DFT-HSE06 predicts that Ag2SiS3 in P2_1/c has a calculated largest energy gap near the Fermi level of 2.540 eV and a calculated energy gap between occupied and unoccupied states of 2.540 eV.
DFT-PBEsol predicts that a neutral Zr vacancy defect in double perovskite CaHe2ZrF6 (40 atoms/cell) (remark: doubtful: the cell's symmetry or starting geometry may have kept it from a lower structure) has a calculated largest energy gap near the Fermi level of 6.008 eV and a calculated energy gap between occupied and unoccupied states of 0.000 eV.
DFT-r2SCAN gives a neutral La vacancy defect in LaYCu2O2Te2 in P4mm (32-atom cell, μ_i = μ_i(pure element)) (remark: doubtful) a formation enthalpy of 7.05 eV.
DFT-r2SCAN predicts that a sheet of CaS2O6 in R3 (1 layer) has a calculated band gap of 6.62 eV.
optB88-vdW gives a sheet of Hf2TiSnS8 in C2/m (2 ML) a hole conductivity effective mass (directional harmonic mean) of 0.346 m_0.
MACE-MPA-0 (machine-learned potential) gives Ti2PdNi2 in P4/mbm an elastic constant C44 of 51.03 GPa, a Hill-averaged Poisson ratio of 0.348, a longitudinal wave speed c_L in a polycrystal of 5.236 km/s, an aggregate shear-wave velocity V_S of 2.526 km/s and an elastic Debye temperature θ_D of 352.3 K.
DFT-PBEsol predicts that the (001) surface of Nb5C2 in C2/c (13.6 Å film) has a work function of 3.53 eV.
r²SCAN+D3(BJ) gives a sheet of Mo3S2Se3Te in Cm (1-layer-thick film) an energy of cleavage of 0.46 J/m2.
r²SCAN+D3(BJ) predicts that a sheet of Eu3Bi2S4F4 in I4/mmm (1 layer) (remark: doubtful) has a near-Fermi-level density of states (DOS, window half-width ≈ 0.2 eV) of 1.080 states/eV per atom.
DFT-PBEsol predicts that a neutral Ga vacancy defect (site 6 of 6) in Ga6AlPAs6 in R3m (42-atom cell, μ_i = μ_i(pure element)) (remark: doubtful) has a formation enthalpy of 3.12 eV.
DFT-r2SCAN gives a neutral Fe-on-Ni antisite in FeNi2 in P-3m1 (27 atoms/cell) a near-Fermi-level density of states (DOS, window half-width ≈ 0.4 eV) of 0.829 states/eV per atom, a spin polarization ratio near the Fermi energy of -66.84 %, a net spin magnetization integrated over the cell of 40.48 μB and a maximum site-projected spin moment of 3.092 μB.
r²SCAN+SOC gives Pt2CuAl in I4/mmm an average volume per atom of 13.7 A^3/atom.
DFT-r2SCAN predicts that As substituting for Ge (5-fold site) in LaRuGe3 in I4mm (1 out of 15) has a near-Fermi-level density of states (DOS, window half-width ≈ 0.4 eV) of 0.377 states/eV per atom.
DFT-HSE06 gives Te substituting for S (site 1 of 5) in Cs2Ba3Cu2Sb2S10 in P-1 (1 out of 20) a substitution energy E_sub of 0.69 eV.
HSEsol gives Pt2AuAg8 in C2/m a calculated band gap of 0.00 eV.
SevenNet-0 (machine-learned potential) predicts that a neutral Ti-on-Ta antisite in K3TiTa2O9 in P-3m1 (30-atom cell, μ_i = μ_i(pure element)) has a formation enthalpy of 2.39 eV.
MACE-MPA-0 (machine-learned potential) gives ZrSi2O6 in C2/c (remark: without LO-TO splitting) a highest optical phonon frequency at Γ of 1034 cm^-1.
DFT-r2SCAN gives B substituting for C (site 1 of 3) in Ti4MoC5 in R-3m (1 out of 20) a substitution energy E_sub of 1.30 eV.
N12-SX gives BaSbO3 in R-3 a calculated band gap of 1.69 eV. Experimentally, BaSbO3 (breathing-distorted cubic perovskite, Fm-3m) has a smallest direct gap of 2.54 eV (powder, 300 K, diffuse reflectance spectroscopy).
DFT-PBEsol gives Si substituting for Ga (3-fold site) in Ba4SrInGa5 in P-6m2 (1 out of 20) a substitution energy E_sub of 0.17 eV.
DFT-r2SCAN predicts that Ti6W3CoNi2 in Cmmm (remark: doubtful: the cells may be in different spin or electronic states, so their differences needn't come from the stated change) has an average volume per atom of 14.6 A^3/atom.
r²SCAN+rVV10 predicts that a neutral Mn vacancy defect in Mn2AlSi in P4/mmm (32-atom cell, μ_i = μ_i(pure element)) (remark: doubtful: it includes the strain energy of another functional's geometry) has a formation enthalpy of 0.16 eV.
DFT-PBEsol predicts that TiPd7Cu4 in P-3m1 has an E_form of -0.22 eV/atom.
GAM gives Nb substituting for Ag in AgAlO2 in Pna2_1 (1 out of 8) (remark: doubtful: the moment doesn't fit the electron count, so bands are partly filled on this k-mesh) a net spin magnetization integrated over the cell of 2.889 μB and a maximum site-projected spin moment of 1.954 μB.